| Crystal | Symmetry | Case | Theory | Remark | Result | measured |
|---|---|---|---|---|---|---|
| Cd3ZnO4 | P-43m, cubic | under biaxial strain of -0.5% in the (110) plane | WC | without LO-TO splitting | maximum zone-center phonon frequency (no LO-TO splitting) 515 cm^-1 | - |
| NaCl2F | P4/mmm | - | PBEsol | doubtful: the cell is unstable against strain in DFT | c11 58.68 GPa; c12 3.23 GPa; c13 7.51 GPa; c33 92.61 GPa; c44 -5.14 GPa | - |
| LiMgSb | P6_3mc, hexagonal | - | PBEsol | - | c13 16.85 GPa; c33 43.84 GPa; c44 15.04 GPa; VRH Poisson's ratio 0.288; longitudinal sound velocity vl (polycrystalline) 3.970 km s⁻¹; vt (polycrystal) 2.166 km s⁻¹ | - |
| InGa3Al2P6 | C222, orthorhombic | - | PET-OMAD-S+D3(BJ) (machine-learned potential) | - | cell volume per atom 20.5 Å³ per atom | - |
| Ag2MgSnCl6 | R3, rhombohedral | - | r²SCAN+SOC | - | cell volume per atom 24.6 Å³ per atom | - |
| CaCd2Sb2 | P-3m1, trigonal | - | r2SCAN | - | cell parameter a 4.681 Å; unit-cell parameter c 7.626 Å; density ρ 5.833 g cm⁻³; average nearest-neighbour interatomic distance 2.958 Å; shortest Cd–neighbor distance in the first coordination shell 2.884 Å; longest Cd bond length in the first coordination shell 3.353 Å | a = 4.649, c = 7.597 Å (diffraction) |
| LaNbO4 | I4_1/amd, tetragonal | - | PBEsol | - | largest normal-mode wavenumber at the simulation cell's Brillouin-zone center 867.1 cm^-1 | - |
| SrHfO3 | Cmcm, orthorhombic | - | N12 | - | theoretical minimum direct band gap 3.330 eV | SrHfO3 (Pnma): band gap 6.1 eV (film, spectroscopic ellipsometry) |
| Li2GaBSe4 | I-4, tetragonal | - | MACE-MPA-0 (machine-learned potential) | - | c44 30.38 GPa; VRH Poisson's ratio 0.295; longitudinal sound velocity vl (polycrystalline) 4.019 km s⁻¹; vt (polycrystal) 2.168 km s⁻¹; ΘD (elastic) 260.0 K | - |
| Mg2YN | R-3m, rhombohedral | - | PBEsol | - | min. optical phonon freq. at Γ (imag. as negative) 44.16 cm^-1 | - |
| Zn4SeTe3 | P3m1, trigonal | - | HSE06 | - | theoretical minimum direct band gap 1.554 eV; hole effective mass mh* harmonically averaged over directions 0.286 m_e; G_Hill 24.48 GPa; VRH-averaged elastic modulus E 63.14 GPa; c11 84.28 GPa; c12 36.17 GPa | - |
| In3SbSeS | Cmcm, orthorhombic | - | r2SCAN | - | DOS near EF (about ±0.4 eV) 0.297 states/eV per atom; largest normal-mode wavenumber at the simulation cell's Brillouin-zone center 223.8 cm^-1 | - |